Simulation summary

* HfPtPd2 (space group Cmcm), (001) surface, 6.9 Å film: HSE12s density of states within about 0.2 eV of the Fermi level 0.311 states/eV per atom
* CdAl2SnO6 (space group R3), neutral Al-on-Sn antisite, 40-atom cell, from the pure elements: PET-OMat-S (machine-learned potential) formation energy -2.24 eV
* monoclinic HfSnS₂Te₂ (space group Cm, no. 8), Se_Te center (site 3 of 3), 1 in 12: r2SCAN lattice constant a 13.95 Å, lattice constant b 7.435 Å, lattice constant c 7.962 Å, mean distance from the doped site to its 3 nearest neighbours 2.756 Å, change in volume per atom -0.758 %
* monoclinic Zn₆S₃SeTe₂ (space group Cm, no. 8), neutral V_S center (site 1 of 3), 24-atom cell: HSE06 calculated widest gap near the Fermi level 1.958 eV, calculated gap between filled and empty levels 1.958 eV
* monoclinic Ga₄P₂AsSb (space group Pm, no. 6), neutral Sb_As center, 32-atom cell, from the pure elements: LDA formation energy 0.56 eV
* tetragonal CaMnSb₂ (space group P4/nmm, no. 129), (101) face, 7.9 Å film: HSE06 (remark: not the ground state) calculated band gap 0.00 eV
* RbKSb2S4 (space group C2), Ge substituting for Sb (site 2 of 2), 1 in 8: LDA net spin moment of the cell 1 μB, largest spin moment on one atom 0.300 μB
* TaPd3 (space group P21/m): PBEsol volume 14.9 Å³ per atom [measured: TaPd3 (I4/mmm): volume 15.01 Å³/atom (diffraction)]
* monoclinic BaPb₃O₄ (space group Pm, no. 6): r2SCAN+D3(BJ) mean electron effective mass 0.42 electron masses
* rhombohedral Sc₄S (space group R3̄m, no. 166): r2SCAN lattice constant a 3.434 Å, lattice constant c 33.52 Å, density 3.082 g/cm³, mean distance to the nearest neighbour 2.855 Å, shortest distance between two atoms 2.552 Å
* orthorhombic MgCu₃O₄ (space group Cmmm, no. 65): r2SCAN net magnetic moment 0.33 μB per atom
* monoclinic Pt₂NiCu₃ (space group C2/m, no. 12), (100) face, 11.7 Å film: vdW-DF-C09 calculated band gap 0.00 eV
* tetragonal TiRh₄Zn₂Al (space group P4/mmm, no. 123), Hf_Ti center, 1 in 4: optB88-vdW (remark: doubtful: it includes the strain energy of another functional's geometry) substitution energy -0.44 eV
* tetragonal Sc₂SbTe (space group P4/mmm, no. 123), (110) face, 14.5 Å film: r2SCAN density of states within about 0.2 eV of the Fermi level 0.523 states/eV per atom
* rhombohedral CdAl₄As₄Se (space group R3m, no. 160), Ge_As center (site 1 of 4), 1 in 16: r2SCAN (remark: doubtful: the moment doesn't fit the electron count, so bands are partly filled on this k-mesh) net spin moment of the cell 0.778 μB, largest spin moment on one atom 0.195 μB
* monoclinic Hf₂TiMoC₂N₂ (space group C2, no. 5): PET-OMAD-S (machine-learned potential) energy of mixing from Ti3MoC2N2 and Hf3MoC2N2 in the Imm2 structure 25.60 meV/atom
* monoclinic Hf₂Zr₅C₃N₄ (space group Cm, no. 8), neutral C_N center (site 3 of 4), 42-atom cell, from the pure elements: r2SCAN formation energy 1.40 eV
* tetragonal TaNb₂Rh₃ (space group P4/mmm, no. 123), vanadium atom occupying a Ta lattice site, 1 in 4: OFR2 (remark: doubtful: it includes the strain energy of another functional's geometry) substitution energy 0.20 eV
* orthorhombic AgAl₃ (space group Pmmn, no. 59), (010) face, 8.0 Å film: v2-sregTM work function 4.43 eV
* rhombohedral Ga₆AlSb₇ (space group R3, no. 146), neutral V_Sb center (site 3 of 3), 28-atom cell: optB88-vdW (remark: doubtful) net spin moment of the cell 0.277 μB, largest spin moment on one atom 0.036 μB
* orthorhombic In₂Al (space group Fddd, no. 70), (010) face, 9.7 Å film: r2SCAN work function 4.07 eV
* Ga3AlPAs3 (space group P3m1), (11-20) surface, 7.9 Å film: HSE06 mean distance to the nearest neighbour 2.391 Å, distance between the film's outermost nuclei 6.476 Å, shortest distance between two atoms 2.301 Å
* Mn3B2 (space group P4/mbm), neutral B vacancy, 40-atom cell: PBEsol density of states within about 0.4 eV of the Fermi level 0.948 states/eV per atom, spin polarisation near the Fermi level 32.97 %, largest spin moment on one atom 1.348 μB
* wurtzite cadmium(II) telluride (space group P6₃mc, no. 186), (101̄0) face, 15.8 Å film: vdW-DF-cx (remark: doubtful: it includes the strain energy of another functional's geometry) surface energy 0.31 J/m²